Simulation summary

| compound | symmetry | system | measured | functional | remark | net magnetization [μB/atom] |
|---|---|---|---|---|---|---|
| Co1 Fe1 O6 Pb2 | Fm3̄m, cubic | - | - | DFT-PBE | - | 0.48 |
| CaNi5 | P6/mmm | on the lattice of CaZn5 | - | LAK | - | 0.54 |
| Nb3VO8 | Cmmm | - | - | vdW-DF-C09 | - | 0.26 |
| pyrochlore Y₂Mn₂O₇ | - | +1.5% biaxial strain in the (001) plane, other dimensions held | unstrained Y2Mn2O7 (Fd-3m): saturation moment per atom 0.4818 μB (powder, 5 K, magnetization versus field) | SCAN | - | 0.55 |
| Co1 Ni2 Pd1 | F4̄3m, cubic | - | - | optB88-vdW | - | 0.84 |
| MnCoPt3Ni3 | P-4m2 | - | - | WC | - | 1.12 |
| CaCu5-type YNi₅ | - | - | - | DFT-PBE | - | 0.24 |
| CrVO3 | R3c | +4.5% shear strain between [1-100] and [11-20] | - | HSEsol | - | 0.20 |
| F9 K3 V2 | P6̄2c, hexagonal | - | - | DFT (r2SCAN) | - | 0.29 |
| C2 Sc3 Tl2 V3 | P4̄m2, tetragonal | +1% biaxial strain in the (110) plane, other dimensions held | - | DFT-PBE | - | 0.31 |
| C1 Co2 O1 Pb1 | Fmmm, orthorhombic | - | - | RPBE | - | 0.05 |
| CrFeAlSb | P21 | +2% uniaxial strain along [001] | - | DFT-PBE | - | 0.99 |
| CrSnTe3 | - | sheet | - | DFT-PBE | - | 0.60 |
| Co5 Cu1 Pt2 | P3m1, trigonal | +0.5% biaxial strain in the (0001) plane | - | DFT (LDA) | - | 1.08 |
| Co3 Fe5 Mn2 | P4/mmm, tetragonal | - | - | DFT (LDA) | doubtful | 1.70 |
| NiPS3 | C2/m | - | - | PBE+D2 | - | 0.00 |
| F1 Mn1 O5 Sc1 Sr2 | Pmmm, orthorhombic | on the lattice of Sr2GaMnO5F | - | DFT-PBE | - | 0.30 |
| Gd2 P1 Se1 | R3̄m, rhombohedral | +1% biaxial strain in the (0001) plane | - | DFT (r2SCAN) | - | 0.00 |
| ordered W₀.₅Mo₀.₅VO₅ | P4̄, tetragonal | - | - | DFT-PBEsol | doubtful: the k-mesh, or the interpolation on it, may be too coarse | 0.13 |
| TaVS5 | Pm | at 1 GPa | - | SCAN | - | 0.01 |
| CsCl-type CoSi | Pm3̄m, cubic | - | - | PW91 | - | 0.26 |
| NaFeAsO4 | R-3 | - | - | PBE+U | - | 0.57 |
| tetragonal MoO₂ | - | at 5 GPa, started as P-421m | - | DFT (LDA) | - | 0.41 |
| Fe2 Mg1 O4 | I4₁/amd, tetragonal | - | Fe2 Mg1 O4 (spinel, Fd-3m): saturation moment per atom 0.157 μB (extrapolated to 0 K) | DFT-PBEsol | - | 0.00 |
| Fe2 Ni1 Ru1 | P4/mmm, tetragonal | - | - | DFT-PBE | - | 1.70 |
| Bi2 Co1 Ir1 O6 | P4mm, tetragonal | - | - | hybrid DFT (HSE06) | - | 0.07 |
| tetragonal La2CoO4 | I4/mmm | +2% biaxial strain in the (110) plane, other dimensions held | - | DFT-PBE | - | 0.29 |
| La2RuScO6 | P4/mmm | at 3 GPa | - | DFT-PBEsol | - | 0.06 |
| Ge1 Mn1 O3 | R3c, rhombohedral | -2.4% biaxial strain in the (0001) plane | - | DFT (LDA) | - | 0.00 |
| Li3 Mn1 | P4/mmm, tetragonal | - | - | DFT-PBE | - | 0.00 |
| Co2 Ir1 | P3̄m1, trigonal | at 20 GPa | - | DFT-PBE | not the ground state | 1.01 |
| F6 Fe1 Li1 Mg1 | P3̄1c, trigonal | - | - | DFT (r2SCAN) | - | 0.56 |